Task: estimate the r²SCAN result for rutile iridium oxide.
Answer: volume per atom 10.6 Å³/atom
When it is measured, the volume is 10.68 Å³/atom (diffraction).

Q: What does r²SCAN+U give for Mn7FeO16(NO2) in P1?
A: The ρ is 4.44 g cm⁻³ and the formation energy with respect to competing phases is 23 meV per atom.

Task: estimate the r²SCAN+rVV10 result for RaBa3Ce4As8 in R-3m.
Answer: net magnetic moment μ 0.00 Bohr magnetons per atom

Task: estimate the r²SCAN+U result for chromium niobate in C2/m.
Answer: bulk modulus K 179 GPa
In the lab, CrNbO4 (alloy, P42/mnm) shows a bulk modulus of 180 GPa.

Q: What does r²SCAN give for GdNbO3 in Pca21?
A: The ρ is 7.56 g cm⁻³, the formation energy with respect to competing phases is -35 meV per atom and the cohesive energy is 7.04 eV atom⁻¹.

Task: estimate the r²SCAN result for Cd2SeS in R3m.
Answer: bulk modulus K 56 GPa

Q: What does r²SCAN give for Tb2NiZnGe2H4 in P-6m2?
A: The formation energy per atom is -0.60 eV atom⁻¹.

Task: estimate the GGA-PBEsol result for Ti2ReOs in Fm-3m.
Answer: shear elastic modulus 116 GPa and modulus of elasticity 303 GPa

Task: estimate the HSE06 result for Pb3CrO6 in P21.
Answer: formation energy per atom -1.30 eV atom⁻¹

Q: What does r²SCAN give for the (104) surface of Ce2CdN2Se2 in P42/nmc?
A: The surface energy γ is 0.70 J/m2.

Q: What does GGA-PBEsol give for Mo3O3N in P63/m?
A: The bulk modulus K is 189 GPa.

Q: What does r²SCAN give for Al5SiO2N5 in P63mc?
A: The bulk modulus K is 225 GPa.